Calculated properties

| formula | space group | system | functional | remark | result | measured |
|---|---|---|---|---|---|---|
| NiSi2 | Fm-3m | (111) surface, 12.4 Å film | DFT-LDA | - | DOS within ~0.2 eV of E$_{F}$ 0.314 states/eV per atom | - |
| CuSrBaO$_{2}$Br | #160 | Na replacing Ba, 1/4 substitution | DFT-LDA | - | lattice parameter a 4.018 angstrom; lattice parameter c 28.39 angstrom; ⟨d⟩ from the doped site to its 3 NNs 2.292 angstrom; volumetric strain based on volume per atom -2.659 % | - |
| Al$_{12}$P$_{9}$SbAs$_{2}$ | #8 | - | mBJ | - | calculated electronic band gap 1.63 eV | - |
| W$_{2}$Nb$_{2}$S$_{7}$Se | #156 | neutral Nb interstitial, relative to the pure elements, supercell of 36 atoms | PBE+D3(BJ) | - | defect formation energy 1.48 eV | - |
| NbTaLi$_{2}$O$_{6}$ | #146 | - | GGA-PBEsol | - | G$_{VRH}$ 41.93 GPa; Hill Young's modulus E$_{H}$ 108.6 GPa; alloy formation enthalpy from the R$\bar{3}$ parent compounds LiNbO$_{3}$ and LiTaO$_{3}$ 0.653 meV/atom | - |
| CdSiNSb | P3m1 | (11-20) surface, 9.8 Å film | HSE06 hybrid DFT | - | ionization potential 5.14 eV | - |
| orthorhombic tridymite (silica) | #20 | neutral Si vacancy, supercell size: 36 atoms | GGA-PBE | - | net spin magnetization integrated over the cell 2 μ_B; maximum local spin moment 0.869 μ_B | - |
| Pd2GeSi | Pmc21 | (010) surface, 18.8 Å film | GGA-PBE | - | DOS within ~0.2 eV of E$_{F}$ 0.399 states/eV per atom | - |
| SnSiO$_{4}$ | #9 | - | SevenNet-l3i5 (machine-learned potential) | - | mean atomic volume 21.9 Å³/atom | - |
| potassium(111) slab | #229 | 10.5 Å thick layer | GGA-PBEsol | doubtful | DOS within ~0.2 eV of E$_{F}$ 0.959 states/eV per atom | - |
| InGaAlN3 | P3m1 | - | DFT-LDA | doubtful | directionally averaged hole effective mass (harmonic mean) 0.355 m_e | - |
| copper metasilicate | #8 | - | GGA-PBEsol | - | net magnetic moment μ 0.14 μB/atom | - |
| SnCs$_{4}$GeI$_{12}$ | #166 | - | PET-OMAD-S (machine-learned potential) | - | ΔH$_{f}$ -1.02 eV per atom | - |
| zinc-blende SiGe(110) slab | #216 | 17.6 Å film with H-terminated surfaces | rSCAN | - | ionization potential 4.61 eV | - |
| Zr$_{2}$N(001) slab | #136 | 6.6 Å thick layer | rev-vdW-DF2 | - | DOS within ~0.2 eV of E$_{F}$ 0.965 states/eV per atom | - |
| alpha-germanium monosulfide | - | two-dimensional (2D) nanosheet, 3 ML | rev-vdW-DF2 | - | ionization potential 5.10 eV | GeS (orthorhombic (GeS-type, Pnma)): ionisation energy 5.7 eV (photoemission) |
| PtIr(100) slab | #12 | 18.0 Å thick layer | MACE-MPA-0 (machine-learned potential) | - | surface energy per unit area 1.99 J m⁻² | - |
| NiCoSi$_{4}$ | #166 | - | r2SCAN meta-GGA | - | ΔH$_{f}$ -0.43 eV per atom | - |
| MoTaS$_{4}$ | #187 | vanadium replacing Mo, -1.2% (0001) epitaxial strain, dopant fraction 1/4 | PBE+D3(BJ) | - | lattice parameter a 3.188 angstrom; lattice parameter c 11.97 angstrom; ⟨d⟩ from the doped site to its 6 NNs 2.355 angstrom; volumetric strain based on volume per atom -0.618 % | - |
| Sc2InN3 | C2/m | (100) surface, 14.4 Å film | GGA-PBEsol | - | work function φ 4.08 eV | - |
| lithium aluminum disulfide(11$\bar{2}$0) slab | #160 | 7.5 Å thick layer | vdW-DF-cx | - | ionization potential 6.03 eV | - |
| BeHgZn2Te4 | Pm | neutral point defect V(Be), 32-atom cell, from the pure elements | GGA-PBEsol | - | defect formation energy 1.46 eV | - |
| rock-salt lead selenide | #225 | - | HSE06 hybrid DFT | - | calculated electronic band gap 0.85 eV | band gap 0.27 eV (approximate) |
| D022 niobium trialuminide(100) slab | - | 7.7 Å thick layer | rVV10+SOC | doubtful: it includes the strain energy of another functional's geometry | surface energy per unit area 2.14 J m⁻² | - |